First-principles data

BiRhS [P2_13, No. 198] by hybrid DFT (HSE06) → calculated energy band gap 0.97 eV
Zn2Au3 [Immm, No. 71], with the lattice vectors of Au3Cu2 by DFT (r2SCAN) → wavenumber of the lowest-lying optical phonon at the Brillouin zone centre (negative if imaginary) 58.40 cm^-1
Zn2MgO3 [P3m1, No. 156], ε_biax = +1% in the (0001) plane by optB88-vdW → V/N 12.4 A^3/atom
Na2K4PAs [P-6m2, No. 187], with the lattice vectors of K4Na2PSb by PET-OMat-S (machine-learned potential) → wavenumber of the lowest-lying optical phonon at the Brillouin zone centre (negative if imaginary) 56.63 cm^-1
SrLiAs [P4/nmm, No. 129] by SevenNet-l3i5+D3(BJ) (machine-learned potential) → V/N 22.4 A^3/atom; vs experiment: SrLiAs (Pnma): volume = 23.13 Å³/atom (295 K, diffraction)
Ga2ZnAu3 [P4/mmm, No. 123] by DFT (r2SCAN) → density of electronic states g(E) within roughly 0.2 eV on either side of the Fermi level 0.254 states/eV per atom, free-carrier plasma energy averaged over all directions 7.436 eV, unscreened plasma energy in the basal plane 7.762 eV, bare c-axis plasma frequency ωp,c 6.737 eV, ⟨ρλ⟩ (orientational average) 10.89 10⁻¹⁶ Ω m², (ρλ)_ab 10.31 10⁻¹⁶ Ω m²
CdCo3Ge2 [P6/mmm] by DFT (PBEsol) (remark: doubtful) → spin polarization near the Fermi level -51.12 %
LuNbO4 [P4/nbm] by DFT (PBEsol) → highest Γ-point phonon frequency of the simulation cell 770.1 cm^-1